Computed values

## PbBi2Te3Se [Pm, No. 6]
GFN1-xTB (tight binding) results
bulk modulus K: 63 GPa

## elpasolite Rb2NaNiF6, (110) surface plane, 11.8 Å film
HSEsol results
magnetic moment per atom: 0.10 Bohr magnetons per atom

## BeCdSe2 [Pmn21, No. 31], (100) surface plane, 7.8 Å film
mTASK results
conduction band minimum below the vacuum level: 2.47 eV

## CaMg8Rh4 [C2/m, No. 12], neutral magnesium vacancy defect (v(Mg)) (next to 1 Ca, 5 Mg and 4 Rh), 26-atom cell, from the pure elements
DFT-HSE06 results
remark: doubtful: it includes the strain energy of another functional's geometry
defect formation energy: 0.74 eV

## MnIr2Co [P4/mmm, No. 123], neutral manganese vacancy defect (v(Mn)), 32-atom cell
DFT-r2SCAN results
DOS within ~0.4 eV of EF: 1.073 states/eV per atom
spin polarization around the Fermi energy: 11.44 %
M_tot per cell: 38.17 μB
maximum spin magnetic moment on a single atom: 3.470 μB

## Sn4Bi2P [R-3m, No. 166]
vdW-DF-cx results
lowest zone-centre optic mode frequency (negative when imaginary): 37.05 cm⁻¹

## SrPdRuGe2 [I-4m2, No. 119]
DFT-HSE06 results
theoretical electronic band gap: 0.00 eV

## LaPdMnGe2 [I-4m2, No. 119]
HISS results
DOS within ~0.2 eV of EF: 0.219 states/eV per atom
spin polarization around the Fermi energy: 23.05 %
maximum spin magnetic moment on a single atom: 4.260 μB

## CoPtZn2 [Fm-3m, No. 225]
DFT-PBEsol results
C44: 108.6 GPa
ν_VRH: 0.352
longitudinal acoustic velocity (polycrystalline average): 4.716 km/s
transverse sound velocity vt of the polycrystalline aggregate: 2.256 km/s
Debye temperature from elastic wave velocities: 323.9 K

## LiLa2RuO6 [P21/c, No. 14]
r²SCAN+rVV10 results
remark: not the ground state
maximum spin magnetic moment on a single atom: 1.736 μB
measured: ordered moment 2.2 μB (for Ru, give or take 0.2, by neutron diffraction)

## AuAlS2 [R-3m, No. 166], (10-10) surface plane, 10.2 Å film
DFT-PBEsol results
surface energy: 1.09 J/m²

## CaPdSeO6 [P312, No. 149], (11-20) surface plane, 10.0 Å film
DFT-HSE06 results
VBM depth below vacuum: 7.42 eV

## Ti6CN2O3 [P-1, No. 2], neutral carbon-on-nitrogen antisite defect (C(N)), 36-atom cell
DFT (LDA) results
DOS within ~0.4 eV of EF: 0.411 states/eV per atom

## A15 Nb3Pt, yttrium dopant on a niobium site (Y(Nb)), 1 in 24
SCAN+rVV10 results
DOS within ~0.4 eV of EF: 0.952 states/eV per atom

## NiAs-type BaO, (11-20) surface plane, 15.0 Å film
HSEsol results
remark: doubtful: it includes the strain energy of another functional's geometry
surface energy: 0.68 J/m²

## Cu2AgZn4 [C2/m]
DFT (LDA) results
DOS within ~0.4 eV of EF: 0.244 states/eV per atom

## Ga2Al2Te5Se [P1, No. 1]
DFT-PBEsol results
effective mass of electrons: 0.22 m₀

## NbNi [P4/mmm, No. 123]
PBEsol+DMFT results
maximum long-time d-shell magnetic moment in the paramagnetic phase: 0.111 μB
largest instantaneous d-shell moment m_inst: 1.744 μB
quasiparticle mass renormalization: 1.266

## HfAu5 [C2/m, No. 12], (100) surface plane, 17.6 Å film
DFT-HSE06 results
theoretical electronic band gap: 0.00 eV

## TiV2Ir [F-43m, No. 216], neutral titanium-on-vanadium antisite defect (Ti(V)) (next to 4 Ti and 4 V), 32-atom cell, from the pure elements
DFT-PBEsol results
defect formation energy: 0.08 eV

## ScHf2Rh4Zn [R-3m]
AM05 results
DOS within ~0.4 eV of EF: 0.564 states/eV per atom

## YSc4 [I4/m, No. 87], (110) surface plane, 10.4 Å film
DFT (LDA) results
remark: doubtful: it includes the strain energy of another functional's geometry
surface energy: 1.37 J/m²

## MgHf2Ir3 [P4/mmm, No. 123], (110) surface plane, 4.4 Å film
DFT-PBEsol results
DOS within ~0.2 eV of EF: 0.579 states/eV per atom

## MgY2HfO6 [R3, No. 146], phosphorus dopant on an oxygen site (P(O)) (site 1 of 2), 1 in 24
r²SCAN+D3(BJ) results
M_tot per cell: 1 μB
maximum spin magnetic moment on a single atom: 0.409 μB

## Ba3W2O9 [R-3c, No. 167], sodium dopant on a barium site (Na(Ba)), 1 in 6
DFT-HSE06 results
theoretical largest spacing between adjacent energy levels near the Fermi level: 3.184 eV
theoretical HOMO-LUMO gap: 2.053 eV
M_tot per cell: 1 μB
maximum spin magnetic moment on a single atom: 0.752 μB

## Ga6PSb5 [Pm], neutral Sb vacancy (site 1 of 5), 24-atom cell
DFT (LDA) results
DOS within ~0.4 eV of EF: 0.297 states/eV per atom

## Ti3SiC [Pnma], (001) surface, 11.8 Å film
N12 results
DOS within ~0.2 eV of EF: 0.906 states/eV per atom

## Zr2WMo3 [R-3m]
DFT (LDA) results
remark: doubtful: it includes the strain energy of another functional's geometry
formation energy: -0.11 eV per atom

## Ti8Ir2Ga [C2/m, No. 12], (001) surface plane, 11.9 Å film
DFT-HSE06 results
remark: doubtful: it includes the strain energy of another functional's geometry
surface energy: 2.67 J/m²

## In2Ga2N3As [P3m1, No. 156], (11-20) surface plane, 8.9 Å film
DFT-r2SCAN results
conduction band minimum below the vacuum level: 4.66 eV

## Y2MnGa3 [P63/mmc, No. 194]
DFT-HSE06 results
formation energy: -0.58 eV per atom

## CaP3 [C2/m, No. 12]
DFT-PBEsol results
formation energy: -0.69 eV per atom